Computed values

| Crystal | Space group | Case | Functional | Remark | Result | measured |
|---|---|---|---|---|---|---|
| Nb$_5$ZrCN$_5$ | P4mm, no. 99 | ε_[001] = +1.6%, uniaxial | DFT-PBE | - | calculated E$_g$ 0.00 eV | - |
| NaSbTe$_2$ | R$\bar{3}$m, no. 166 | ε_[0001] = +1.2%, uniaxial | GLLB-SC | - | calculated E$_g$ 1.43 eV | unstrained NaSbTe2 (alloy, Fm-3m): band gap = 0.47 eV |
| InGaAl2N4 | P-42m | - | WC | - | harmonic mean of the directional hole effective masses 0.487 m0 | - |
| AlInPSb | R3m, no. 160 | - | DFT (LDA) | - | mean density of states in a window of roughly ±0.2 eV centred on E$_F$ 0.077 states/eV per atom | - |
| MnLi$_4$Te$_3$O$_{12}$ | P2, no. 3 | - | PBE+U | - | formation energy from the elements -1.84 eV/atom | - |
| GaBAsP | R3m, no. 160 | - | rev-vdW-DF2 | - | calculated E$_g$ 0.67 eV | - |
| SrPbTi$_2$O$_6$ (strontium lead titanium oxide) | Imm2, no. 44 | ε_[001] = +1.5%, uniaxial | PBE+U | - | CBM effective mass 0.91 m0 | - |
| KCrS$_2$ (potassium chromium disulfide) | R$\bar{3}$m, no. 166 | (0001)-plane biaxial strain: -3.6%, cell clamped out of plane | SevenNet-0 (machine-learned potential) | - | strain energy 22.73 meV atom⁻¹; average in-plane stress (tensile positive) -5.209 GPa | - |
| NiAs-type aluminium phosphide | P6$_3$/mmc, no. 194 | - | DFT (LDA) | - | density of states at the Fermi level 0.178 states/eV per atom; average Fermi velocity 5.700 10⁵ m/s | - |
| CuAu-ordered AlGaN$_2$ | P$\bar{4}$m2, no. 115 | - | PBE+D3(BJ) | - | atomic volume 11.2 Å3/atom | - |
| SrAl$_2$TiO$_6$ (strontium aluminum titanium oxide) | R32, no. 155 | - | MACE-MPA-0+D3(BJ) (machine-learned potential) | - | atomic volume 10.1 Å3/atom | - |
| HfTiS2Se2 | - | sheet | PW91 | - | conduction band minimum below the vacuum level 5.45 eV | - |
| 10H-zinc(II) sulfide | - | ε_[0001] = +4.5%, uniaxial | Stillinger-Weber (force field) | - | strain energy 8.030 meV atom⁻¹; axial stress under uniaxial loading (tensile positive) 3.147 GPa | - |
| V-Mn-Sn compound V$_3$Mn$_3$Sn$_2$ | Amm2, no. 38 | -0.8% isotropic strain within the (001) plane | DFT-PBEsol | - | net spin moment 0.35 Bohr magnetons per atom | - |
| InGaP2 | P-4m2 | on the lattice of InGaAs2 | PET-MAD-S 1.6+D3(BJ) (machine-learned potential) | - | bulk modulus K 46 GPa | - |
| InGa$_2$Al$_2$P$_5$ (indium gallium aluminum phosphide) | Cm, no. 8 | - | DFT-PBE | - | formation energy from the elements -0.46 eV/atom | - |
| InScZnO$_4$ (indium scandium zinc oxide) | R3m, no. 160 | using the InGaZnO$_4$ cell parameters | HSEsol | - | calculated minimum vertical band gap 3.773 eV | - |
| YAlN$_2$ (yttrium aluminum nitride) | P$\bar{6}$m2, no. 187 | - | MACE-MPA-0 (machine-learned potential) | - | formation energy from the elements -1.12 eV/atom | - |
| W$_3$MoO$_{12}$ (tungsten molybdenum oxide) | Pmm2, no. 25 | -0.75% isotropic strain within the (100) plane | MACE-MPA-0 (machine-learned potential) | - | atomic volume 14.4 Å3/atom | - |
| Si$_8$CGe$_7$ | C2, no. 5 | - | DFT-PBEsol | doubtful: the gap is so narrow that the bands may be inverted | CBM effective mass 0.27 m0 | - |
| CdSn$_2$CuO$_4$ (cadmium tin copper oxide) | P4mm, no. 99 | - | rev-vdW-DF2 | - | mass density 6.064 g cm⁻³; ⟨d$_{NN}$⟩ 2.139 Å; unit cell dimension a 3.895 Å; lattice parameter c 8.615 Å; mean bond length between the Cu site and its 4 nearest neighbours 1.966 Å | - |
| Zn$_3$P$_2$ (zinc phosphide) | P$\bar{3}$m1, no. 164 | - | DFT (LDA) | - | mean density of states in a window of roughly ±0.2 eV centred on E$_F$ 0.214 states/eV per atom | - |
| WMoSe$_4$ (tungsten molybdenum selenide) | P$\bar{6}$m2, no. 187 | - | optB88-vdW | - | atomic volume 21.1 Å3/atom | - |
| ScAlO$_3$ (scandium aluminate) | R$\bar{3}$c, no. 167 | - | DFT (LDA) | - | harmonic mean of the directional hole effective masses 0.917 m0 | - |
| Ti$_2$SrGeO$_6$ | P4/mmm, no. 123 | pressure: 2 GPa | DFT-PBEsol | - | relative volume variation -1.018 % | - |
| GeSi$_2$O$_6$ | C2, no. 5 | +1% isotropic strain within the (001) plane | mBJ | doubtful | harmonic mean of the directional hole effective masses 3.944 m0 | - |
| Ag-Cu-Al compound AgCu$_2$Al | R$\bar{3}$m, no. 166 | - | DFT-PBE | - | unit cell dimension a 4.295 Å; lattice parameter c 21.13 Å; mass density 7.732 g cm⁻³; ⟨d$_{NN}$⟩ 2.553 Å; distance from aluminum to the closest atom in its first coordination shell 2.598 Å; longest Al–neighbour distance in the first coordination sphere 2.928 Å | - |
| PtNiSi$_2$ (platinum nickel silicide) | Pmn2$_1$, no. 31 | +1.5% isotropic strain within the (010) plane | MACE-MPA-0 (machine-learned potential) | - | atomic volume 14.0 Å3/atom | - |
| Sn2GeSi3N8 | Pm | +2.4% uniaxial strain along [001] | HSE06@PBE | - | calculated E$_g$ 3.21 eV | - |
| double perovskite Ba2YBiO6 | Fm-3m | - | DFT-PBEsol | - | shear modulus (VRH average) 72.57 GPa; VRH-averaged elastic modulus E 182.9 GPa; c$_{11}$ 255.5 GPa; c$_{12}$ 62.61 GPa; c$_{44}$ 59.91 GPa | - |
| MoWSeTe$_3$ | P3m1, no. 156 | -0.5% isotropic strain within the (0001) plane | DFT (LDA) | doubtful | CBM effective mass 0.48 m0 | - |
| In2GaAlN4 | P3m1 | +2.4% uniaxial strain along [0001] | PET-MAD-S 1.6+D3(BJ) (machine-learned potential) | - | atomic volume 13.2 Å3/atom | - |